Na$_{2}$Se$_{5}$ (space group C2/m) by PBEsol -> mean atomic volume 24.2 Å³/atom
MgZrCo (space group Cmcm) by PET-OMat-S (machine-learned potential) -> mean atomic volume 18.6 Å³/atom
RhCuScSi$_{2}$ (space group I-4m2) by r2SCAN (remark: without LO-TO splitting) -> top zone-centre optical mode 494 cm^-1
Si$_{2}$CGe (space group I-42d), ε$_{biax}$ = -2.25% in the (001) plane by HSE06 -> calculated min. direct gap 1.330 eV
Au$_{3}$Mg$_{3}$Ge (space group R-3m) by r2SCAN -> N(E) within ~0.2 eV of E$_{F}$ 0.320 states/eV per atom
ZnCsSbBr$_{4}$Cl$_{2}$ (space group C2) by PBEsol -> mean atomic volume 35.8 Å³/atom
BiAg$_{2}$NaCl$_{6}$ (space group R3) by TM (remark: doubtful) -> direction-averaged hole mass m$_{h}$ (harmonic mean) 1.877 m_0
Ti$_{2}$WHfC$_{4}$ (space group R3m) by vdW-DF3-opt1 -> mean atomic volume 10.6 Å³/atom
Rb2AuBi (space group Cmcm) by r2SCAN (remark: without LO-TO splitting) -> top zone-centre optical mode 147 cm^-1
tantalum tetrafluoride (space group I4/mmm), ε$_{biax}$ = -3% in the (001) plane by HSE06+D3(BJ) -> lowest Γ-point phonon frequency excluding acoustic modes (imaginary reported as negative) 103.9 cm^-1
Sn$_{2}$Ge$_{3}$S$_{2}$Te$_{3}$ (space group Cm) by HSE06 -> calculated band gap 0.57 eV
VNbTaN$_{3}$ (space group P-6) by BEEF-vdW -> mean atomic volume 10.8 Å³/atom
LaAgAu3In (space group R3m) by PBEsol -> ΔE$_{f}$ -0.46 eV atom⁻¹
ThCr2Si2-type LaCo2P2 (space group I4/mmm) by WC -> N(E) within ~0.2 eV of E$_{F}$ 0.664 states/eV per atom, electron spin polarization in an energy window around E$_{F}$ 28.57 %, maximum spin magnetic moment on a single atom 0.517 μB [experimental value: ordered moment = 0.44 μB (for Co, by neutron diffraction, on a polycrystal)]
SnSrSSe (space group Pmm2) by HSE06 -> mean atomic volume 28.4 Å³/atom
scandium(III) selenide (space group R-3) by PET-OMAD-S (machine-learned potential) -> lowest Γ-point phonon frequency excluding acoustic modes (imaginary reported as negative) 93.78 cm^-1, mean κ$_{lat}$ (T = 300 K) 3.292 W m-1 K-1, 300 K lattice thermal conductivity (LTC) transverse to the c axis 3.614 W m-1 K-1, c-axis lattice thermal conductivity at room temperature 2.648 W m-1 K-1, Tr(κ$_{L}$)/3 at room temperature with zero isotopic mass variance 3.328 W m-1 K-1